* W4S3Se4Te in Cm: LDA calculated band gap Eg 0.77 eV
* NiAuSn2 intermetallic in P-3m1, (11-20) surface plane, 6.3 Å thick film: MACE-MPA-0 (machine-learned potential) surface formation energy 0.79 J/m²
* orthorhombic NiGe in Pnma, (100) surface, 10.8 Å film: PBE vacuum work function 4.62 eV
* Chevrel-phase lanthanum molybdenum sulfide, neutral Mo vacancy (VMo), 30-atom supercell, elemental reference states: PBEsol (remark: doubtful: it includes the strain energy of another functional's geometry) energy of formation 2.91 eV
* lanthanum yttrium aluminum oxide (LaYAl2O6) in R32, Ba at the La position (BaLa), substituted fraction x = 1/4: SevenNet-l3i5 (machine-learned potential) energy of substitution 4.42 eV
* palladium(110) in Fm-3m, 9.6 Å thick film: PBE+rVV10L (remark: doubtful: it includes the strain energy of another functional's geometry) surface formation energy 1.98 J/m²; vs lab value: Pd (fcc, Fm-3m): mean surface energy = 2.1 J/m²
* N-melilite (Y2Si3N4O3), (100) surface plane, 7.6 Å thick film: PBE average nearest-neighbour interatomic distance 1.738 Å, slab thickness between the outermost nuclei 6.401 Å, minimum interatomic distance 1.586 Å
* Y2PtZn intermetallic in P4/mmm, Ga at the Zn position (GaZn), 25% Ga doping: r2SCAN+D3(BJ)-ATM+SOC density of states within about 0.4 eV of the Fermi energy 0.533 states/eV per atom
* alpha-cesium chloride, neutral interstitial F (F_i), supercell size: 32 atoms: r2SCAN displacement d_max of the most displaced host atom 0.391 Å
* omega-phase titanium: EAM (force field) volume per atom 17.5 Å³ per atom; vs lab value: Ti (P63/mmc): volume = 17.66 Å³/atom (diffraction)
* thorium rhodium silicide (ThRhSi3) in I4mm, neutral Si-on-Rh antisite defect (SiRh), supercell size: 25 atoms: r2SCAN density of states within about 0.4 eV of the Fermi energy 0.428 states/eV per atom
* antimony, (0001)-oriented film, t ≈ 7 Å, outermost Sb atoms replaced with Sn: HSE06 (remark: doubtful: this k-mesh is coarse for a metal) vacuum work function 4.41 eV
* ZnWO4 in C2/c, sheet, 1 layer: r2SCAN+rVV10 calculated band gap Eg 4.01 eV
* Ti2MoAl intermetallic in Fm-3m, (110) surface plane, 11.1 Å thick film: PBE density of states within about 0.2 eV of the Fermi energy 0.969 states/eV per atom
* niobium phosphide in I41md, neutral Nb vacancy (VNb), in the phosphorus-rich limit, using a cell of 36 atoms: WC (remark: doubtful: it includes the strain energy of another functional's geometry) energy of formation 2.49 eV
* tungsten molybdenum silicide (W2MoSi6) in C222: PBE unit cell dimension a 4.612 Å, b 7.996 Å, unit-cell edge length c 6.633 Å